DFT results

Compound & Symmetry & System & Theory & Remark & Result & measured \\
\hline
Mg3Rh3In & R-3m & - & LAK & - & density of states within about 0.4 eV of the Fermi level 0.278 states/eV per atom & - \\
RuIr3 & P4/mmm & (110) surface, 9.5 Å film & DFT-HSE06 & doubtful: it includes the strain energy of another functional's geometry & surface energy 3.50 J/m² & - \\
MgHg2Te3 & Imm2 & Be substituting for Mg, 1 in 5 & DFT-HSE06 & doubtful: it includes the strain energy of another functional's geometry & substitution energy 1.30 eV & - \\
ZrSnS$_4$ & Cm & two-dimensional (2D) nanosheet, number of layers: 4 & TM & - & ionization potential 6.62 eV & - \\
In5P4As & R-3m & - & DFT-PBEsol & - & theoretical band gap 0.00 eV & - \\
h-yttrium indium oxide & - & tungsten on the indium site ($\mathrm{W_{In}}$), 1 in every 6 substituted & DFT-HSE06 & - & theoretical widest gap near the Fermi level 1.741 eV; theoretical gap between filled and empty levels 0.922 eV; net spin moment of the cell 1 μB & undoped YInO3 (P63cm): band gap 3.8 eV (powder, diffuse reflectance edge) \\
Y$_2$PdSe(11$\bar{2}$0) surface & R$\bar{3}$m & 7.9 Å thick film & WC & doubtful: it includes the strain energy of another functional's geometry & surface energy 1.06 J/m² & - \\
Co$_3$Ni$_7$ & C2/m & neutral nickel vacancy ($\mathrm{V_{Ni}}$) (site 4 of 4), Ni-rich limit, 30-atom supercell & MACE-MPA-0 (machine-learned potential) & - & formation energy 1.61 eV & - \\
SrMgHfPt2 & I-4m2 & (100) surface, 6.5 Å film & DFT-r2SCAN & - & mean distance to the nearest neighbour 2.740 Å; distance between the film's outermost nuclei 4.514 Å; shortest distance between two atoms 2.564 Å & - \\
L12 MnPd$_3$(111) surface & Pm$\bar{3}$m & 6.7 Å thick film & DFT-HSE06 & - & work function 4.76 eV & - \\
PtRh4Ni3 & Pmm2 & - & DFT-r2SCAN & - & lattice constant a 2.660 Å; lattice constant b 3.702 Å; lattice constant c 10.55 Å; density 12.52 g/cm³; mean distance to the nearest neighbour 2.536 Å; mean distance from Rh to its 12 nearest neighbours 2.648 Å & - \\
Hf2TaS4Se2 & P-3m1 & P substituting for S (site 2 of 2), 1 in 16 & HSE06+D3(BJ) & doubtful: it includes the strain energy of another functional's geometry & substitution energy 2.66 eV & - \\